With r2SCAN meta-GGA, we obtain for orthorhombic Ca2MgAsBi (space group Cmc21) an atomic volume of 28.8 Å3/atom. With optPBE-vdW, we obtain for Sc3RuCoAl3Ga (space group P-6) an atomic volume of 16.9 Å3/atom. Calculations on monoclinic Rb4TeSSe4 (space group Cm) with r2SCAN meta-GGA yield an atomic volume of 35.1 Å3/atom. With GGA-PBEsol, we obtain for orthorhombic Ca3HfTi2Ir3Ga3 (space group Imm2) an atomic volume of 16.6 Å3/atom. With r2SCAN meta-GGA, we obtain for monoclinic CaLaPdCu (space group Pm) an atomic volume of 24.5 Å3/atom. With PET-OMat-S (machine-learned potential), we obtain for hexagonal Hf3Rh2NiGa3 (space group P-62m) an atomic volume of 16.4 Å3/atom. Calculations on rhombohedral Sr2CaLaNi8 (space group R3m) with SevenNet-0 (machine-learned potential) yield an atomic volume of 16.5 Å3/atom. Calculations on L12 ScIr3 (space group Pm-3m) with GGA-PBEsol yield an atomic volume of 14.8 Å3/atom. Calculations on monoclinic LiSrMgSiN3 (space group C2/m) with HSE06 hybrid DFT yield an atomic volume of 12.3 Å3/atom. With r2SCAN meta-GGA, we obtain for AgGaSeSO8 (space group Cm) an atomic volume of 12.8 Å3/atom. Calculations on MgSnP2O8 (space group C2/m) with r2SCAN meta-GGA yield an atomic volume of 11.3 Å3/atom. With r2SCAN meta-GGA, we obtain for rhombohedral ScPd4Ga2Al (space group R-3m) an atomic volume of 15.2 Å3/atom. Calculations on orthorhombic Co2Pt6Ni (space group Fmmm) with GGA-PBEsol yield an atomic volume of 13.7 Å3/atom. Calculations on 9R-barium metasilicate with rigid-ion Morse (force field) yield an atomic volume of 12.3 Å3/atom. With r2SCAN meta-GGA, we obtain for ZnCd4SeS4 (space group P1) an atomic volume of 24.8 Å3/atom. Calculations on monoclinic NbMoSe4 (space group C2/m) with r²SCAN+D3(BJ) yield an atomic volume of 21.2 Å3/atom. Calculations on cubic KRbCd2F6 (space group Fm-3m) with AM05 yield an atomic volume of 17.5 Å3/atom. With DFT-LDA, we obtain for Ga3NPSb (space group Imm2) an atomic volume of 18.8 Å3/atom. With r2SCAN meta-GGA, we obtain for tetragonal Bi2VSbO8 (space group I-4) an atomic volume of 13.2 Å3/atom. Calculations on Ti2W3 (space group R-3m) with r2SCAN meta-GGA yield an atomic volume of 16.0 Å3/atom. With PET-OMat-S (machine-learned potential), we obtain for monoclinic Nb3Mo2CrC2N4 (space group Cm) an atomic volume of 10.6 Å3/atom. Calculations on tetragonal Hf4Si4Te3S (space group I4mm) with GGA-PBEsol yield an atomic volume of 20.0 Å3/atom. With MACE-MPA-0 (machine-learned potential), we obtain for hexagonal MnFe6Ge6 (space group P6/mmm) an atomic volume of 13.5 Å3/atom. Experiment gives U2SbN2 (I4/mmm) a volume of 18.70 Å³/atom (diffraction). Calculations on trigonal U2SbN2 (space group P-3m1) with r2SCAN meta-GGA yield an atomic volume of 19.2 Å3/atom. With PET-OMat-S (machine-learned potential), we obtain for Hf2Zr2Ta3NbSn4 (space group C2) an atomic volume of 21.2 Å3/atom. With SevenNet-0 (machine-learned potential), we obtain for tetragonal Ti2TaVN2 (space group P4mm) an atomic volume of 12.1 Å3/atom. With r2SCAN meta-GGA, we obtain for Sc3Hf2ZrIr6 (space group Cmmm) an atomic volume of 17.1 Å3/atom. With SevenNet-l3i5 (machine-learned potential), we obtain for orthorhombic BaHOBr (space group Pnma) an atomic volume of 22.9 Å3/atom. With rev-vdW-DF2, we obtain for triclinic ordered SiTe0.25S1.75 (space group P1) an atomic volume of 25.8 Å3/atom. Calculations on triclinic ordered Mo0.5W0.5O3 (space group P-1) with r²SCAN+rVV10 yield an atomic volume of 12.3 Å3/atom. Calculations on PtPd4Ag2Au2 (space group Immm) with PET-OMAD-S (machine-learned potential) yield an atomic volume of 15.5 Å3/atom. With EAM (force field), we obtain for tetragonal Pt4PdAu (space group P4/mmm) an atomic volume of 15.3 Å3/atom.